Computed values

r²SCAN predicts that In2B2PAsSb2 (space group Amm2) has a mean density of states in a window of roughly ±0.2 eV centred on EF of 0.420 states/eV per atom.
HSE03 gives NiRuW2 (space group P4/mmm, #123) a volume per atom of 14 Å³ per atom.
LDA gives RbMnBi (space group P4/nmm) (remark: not the ground state) a mean density of states in a window of roughly ±0.2 eV centred on EF of 0.816 states/eV per atom, a spin polarization near the Fermi level of -32.76 % and a max. atomic spin moment ms of 3.880 μ_B. Measurements on it find an ordered moment of 4.24 μB (for Mn, at 4.2 K, by neutron diffraction, on a powder).
PET-OMat-S (machine-learned potential) gives Ba2FeO6Ru (space group Fm-3m, #225) (+0.75% [111] uniaxial strain) a volume per atom of 13 Å³ per atom.
LDA predicts that alpha-diboron trioxide (-1.5% [0001] uniaxial strain) has an average electron effective mass of 1.69 m_e.
r²SCAN+rVV10 predicts that PtNi3O6 (space group R3) (remark: not the ground state) has a net spin moment of 0.4 Bohr magnetons per atom.
r²SCAN gives CrPt3 (space group I4/mmm, #139) an E_f of -0.3 eV atom⁻¹.
CAM-B3LYP gives FLaO3Sr2 (space group P4/nmm, #129) a theoretical bandgap of 6.2 eV.